DFT results

| Compound | Symmetry | System | Functional | Remark | Result | expt. |
|---|---|---|---|---|---|---|
| AsMnPV | P3m1, #156 | - | MACE-MPA-0 (machine-learned potential) | - | volume 14 Å³/atom | - |
| La2O6RuSc | Fm-3m, #225 | - | LDA | - | calculated band gap 0.0 eV | - |
| scandium niobate (ScNbO4) | P-4m2, #115 | - | PBE | - | volume 11 Å³/atom | - |
| As2Ga3P | Cmc21, #36 | lattice fixed to that of Al3PAs2 | optB86b-vdW | - | calculated band gap 0.8 eV | - |
| NbN | I41md | - | PBE | - | lowest optical phonon at the zone centre (negative if imaginary) 212.7 cm⁻¹ | - |
| ordered InP0.5As0.5 | P-4m2, #115 | [110], [001] shear strain component = +3.6% | GFN1-xTB (tight binding) | - | energy relative to the unstrained cell 2.581 meV/atom; shear stress 0.862 GPa | - |
| K4PbTe3 | I4/mcm, #140 | - | PBEsol | - | mean electron effective mass 0.13 m_e | - |
| VMoC2 | P4/mmm | - | MACE-MPA-0 (machine-learned potential) | without LO-TO splitting | highest zone-center phonon frequency 496 cm-1 | - |
| MnFe3 | Pm-3m | +1% biaxial strain in the (001) plane | MACE-MPA-0 (machine-learned potential) | - | lowest optical phonon at the zone centre (negative if imaginary) 131.0 cm⁻¹ | - |
| hafnium disulfide (HfS2) | - | two-dimensional crystal | r2SCAN | - | ionization energy 6.7 eV | - |
| ordered Sn0.375Si0.625 | Amm2, #38 | - | PBEsol | - | lowest optical phonon at the zone centre (negative if imaginary) 15.81 cm⁻¹ | - |
| As5K3O9 | P31m, #157 | - | LDA | - | calculated smallest direct gap 2.853 eV | - |
| Hf2MoN4Zr | P4mm, #99 | lattice fixed to that of Hf2TiMoN4 | PBE | - | density of states within about 0.2 eV of the Fermi level 0.440 states/eV per atom | - |
| hexagonal cadmium sulfide | - | -2.4% (0001) biaxial strain | PBE | - | calculated smallest direct gap 1.064 eV | unstrained CdS (P63mc): band gap = 2.4 eV (295 K) |
| Al2NiRh | P4/mmm, #123 | uniaxial ε_[001] = +2.4%, ε⊥ = 0 | PBE | without LO-TO splitting | highest zone-center phonon frequency 360 cm-1 | - |
| layered Li2MnO3 | C2/m, #12 | P = 9 GPa | LDA | - | net magnetic moment 0.0 μB/atom | - |
| Ba2AlNbO6 | P4/mmm | - | PBE | - | bulk modulus 151 GPa | - |
| Li2NbO6Ta | R3, #146 | +0.8% [1-100] uniaxial strain | PET-OMAD-S (machine-learned potential) | - | energy relative to the unstrained cell 0.351 meV/atom; uniaxial stress, positive in tension 1.401 GPa | - |
| wurtzite indium arsenide | P63mc, #186 | - | PBEsol+D3(BJ) | - | bulk modulus 60 GPa | InAs (zincblende, F-43m): bulk modulus = 60 GPa |
| GeInSb3Te7 | P3m1, #156 | - | TPSS | doubtful: it includes the strain energy of another functional's geometry | formation energy -0.2 eV/atom | - |
| CuHgSTe | P-4m2, #115 | - | MACE-MPA-0 (machine-learned potential) | - | volume 26 Å³/atom | - |
| ordered InAs0.5Sb0.5 | P-4m2, #115 | P = 4.5 GPa | PBE | - | lowest optical phonon at the zone centre (negative if imaginary) 27.19 cm⁻¹ | - |
| Ga2Ge2Te5 | P-3m1, #164 | +1% (0001) biaxial strain | LDA | - | calculated band gap 0.0 eV | - |
| ordered SnSe0.25Te0.75 | C2/m, #12 | - | r2SCAN | - | density 6.278 g/cm³; mean distance to the nearest neighbour 3.094 Å; lattice constant a 14.74 Å; lattice constant b 4.447 Å; lattice constant c 7.673 Å; β of the conventional cell 99.84 ° | - |
| full-Heusler AlCo2Fe | - | - | PW91 | - | mean Fermi velocity 6.279 10⁵ m/s; largest spin moment on one atom 2.724 μB | CoFe0.5Al0.5 (Pm-3m): ordered moment = 2.68 μB (film, 10 nm, for Fe, 300 K, XMCD sum rules) |
| Ag7CuO4 | R-3m, #166 | -2% (10-10) biaxial strain | BLYP+D3(BJ) | - | energy relative to the unstrained cell 0.045 meV/atom; mean in-plane stress, positive in tension -0.065 GPa | - |
| GaH2O4Y | Pm, #6 | -3% (001) biaxial strain | GLLB-SC | - | mean electron effective mass 0.44 m_e | - |
| ordered Sn0.25Si0.25Ge0.5 | P3m1, #156 | - | GFN1-xTB (tight binding) | without LO-TO splitting | highest zone-center phonon frequency 306 cm-1 | - |
| ordered In0.5Ga0.5 | I-4m2, #119 | - | r2SCAN | - | density of states within about 0.2 eV of the Fermi level 0.502 states/eV per atom; mean Fermi velocity 13.16 10⁵ m/s | - |
| K2Se5Sn2 | C2/c, #15 | - | PBEsol | doubtful: it includes the strain energy of another functional's geometry | formation energy -0.7 eV/atom | - |
| ordered In0.5Ga0.5N | Pmn21, #31 | - | PBE | - | volume 14 Å³/atom | - |
| Fe3NiC4 | Cm | - | PBE | - | density 6.909 g/cm³; mean distance to the nearest neighbour 1.727 Å; lattice constant b 5.077 Å; lattice constant c 3.747 Å; β of the conventional cell 110.9 °; mean distance from the C site to its first shell of neighbours 1.875 Å | - |